DFT results

compound & symmetry & system & method & atomic volume [A^3/atom] & experiment \\
\hline
MoGe$_{2}$C$_{3}$ & P3m1, trigonal & - & WC & 12.3 & - \\
LiICl$_{2}$ & P6$_{3}$/mmc, hexagonal & - & PBEsol+D3(BJ) & 24.9 & - \\
FeCu$_{4}$S$_{4}$ & I$\bar{4}$2m, tetragonal & +1% uniaxial strain along [001] & MACE-MPA-0 (machine-learned potential) & 16.8 & - \\
Ca$_{8}$SnGeP$_{2}$ & I4/mmm, tetragonal & at 2 GPa & DFT (LDA) & 27.1 & - \\
MgGeP$_{2}$O$_{8}$ & C2/m, monoclinic & - & DFT (r2SCAN) & 10.5 & - \\
Ir$_{2}$Ni & P$\bar{3}$m1, trigonal & - & MACE-MPA-0 (machine-learned potential) & 13.5 & - \\
AlBP$_{2}$ & R3m, rhombohedral & at 8 GPa & PET-OMat-S+D3(BJ) (machine-learned potential) & 14.6 & - \\
CuO (cupric oxide) & P4$_{2}$/mmc, tetragonal & +3% biaxial strain in the (100) plane & r2SCAN+rVV10 & 11.0 & unstrained CuO (C2/c): volume = 10.13 Å³/atom (diffraction) \\
ZrTiC$_{2}$ & P4/mmm, tetragonal & - & WC & 11.5 & - \\
Cu$_{2}$GeTe$_{3}$ (copper germanium telluride) & Imm2, orthorhombic & -1.5% uniaxial strain along [001] & DFT (r2SCAN) & 26.7 & - \\
HfSc$_{2}$Mn$_{3}$Ge$_{3}$ & Amm2, orthorhombic & - & DFT (r2SCAN) & 17.2 & - \\
BeAg2PbTe4 & I-42m & - & DFT (r2SCAN) & 31.2 & - \\